{"compound": "BaBiClO2", "space_group": "Cmcm, No. 63", "system": "(100) slab, 11.6 Å thick layer", "method": "PBEsol+D3(BJ)", "ionization energy [eV]": 5.96}
{"compound": "MoSeTe", "space_group": "C2/m, No. 12", "method": "r²SCAN+D3(BJ)", "mean spacing of the layers [Å]": 6.894}
{"compound": "AlV2Zn", "space_group": "P4/mmm, No. 123", "system": "(110) slab, 5.5 Å thick layer", "method": "PBEsol", "computed band gap [eV]": 0.00}
{"compound": "Au2CsRbSe2", "space_group": "Amm2, No. 38", "system": "(010) slab, 10.8 Å thick layer", "method": "PBE", "mean distance to the nearest neighbour [Å]": 2.816, "distance between the film's outermost nuclei [Å]": 7.362, "shortest distance between two atoms [Å]": 2.448}
{"compound": "Sb2S3", "space_group": "R-3m", "system": "Pb substituting for Sb, under -0.5% of biaxial strain in the (0001) plane, 7.14% Pb", "method": "PBE+D3(BJ)", "lattice constant a [Å]": 3.863, "lattice constant c [Å]": 27.36, "mean distance from the doped site to its 6 nearest neighbours [Å]": 2.925, "change in volume per atom [%]": 0.098}
{"compound": "SSeZn2", "space_group": "R3m, No. 160", "system": "neutral antisite sulfur on the zinc sublattice (S_Zn) (next to 1 S and 3 Se), 28-atom supercell, referenced to the pure elements", "method": "PBEsol", "formation energy [eV]": 3.44}
{"compound": "magnesium phosphide (Mg3P2)", "space_group": "P-3m1, No. 164", "method": "PBEsol", "volume [Å³ per atom]": 19.2, "observed": "Mg3P2 (Pn-3m): volume 20.75 Å³/atom (diffraction)"}
{"compound": "Mo4S6TeSe", "system": "sheet", "method": "RPBE", "computed band gap [eV]": 1.60}
{"compound": "2H-WS2", "space_group": "P63/mmc", "system": "neutral S vacancy, 24-atom cell, W-rich", "method": "rev-vdW-DF2", "formation energy [eV]": 1.94}
{"compound": "Al2SeTe", "system": "2D form", "method": "PBE+D3(BJ)", "remark": "doubtful", "electron affinity [eV]": 3.62}
{"compound": "BiGeSb3Se7", "space_group": "P3m1, No. 156", "system": "tin atom occupying an antimony lattice site (Sn_Sb) (site 2 of 3), 1 out of 12", "method": "MACE-MPA-0 (machine-learned potential)", "remark": "doubtful: it includes the strain energy of another functional's geometry", "substitution energy [eV]": -0.22}
{"compound": "cubic BAs", "space_group": "F-43m", "system": "(110) surface, 15.2 Å film", "method": "PBEsol", "surface energy [J/m²]": 1.70}
{"compound": "Ga3SeTe2", "space_group": "C2/m, No. 12", "system": "2D form, 2-layer", "method": "revPBE+D3(BJ)", "electron affinity [eV]": 3.61}
{"compound": "GaN3Sc2", "space_group": "P-3m1, No. 164", "system": "indium atom occupying a scandium lattice site (In_Sc), 1 out of 8", "method": "PBEsol", "substitution energy [eV]": 4.75}
{"compound": "InN3Sc2", "space_group": "P-3m1, No. 164", "system": "germanium atom occupying an indium lattice site (Ge_In), biaxial ε∥ = +3% in (0001) ({111} in cubic indices), 1/4 substitution", "method": "HSE06", "computed widest gap near the Fermi level [eV]": 1.591, "computed gap between filled and empty levels [eV]": 0.000}
{"compound": "C5Si4Ta", "space_group": "P3m1, No. 156", "method": "GFN1-xTB (tight binding)", "density of states within about 0.4 eV of the Fermi level [states/eV per atom]": 0.277}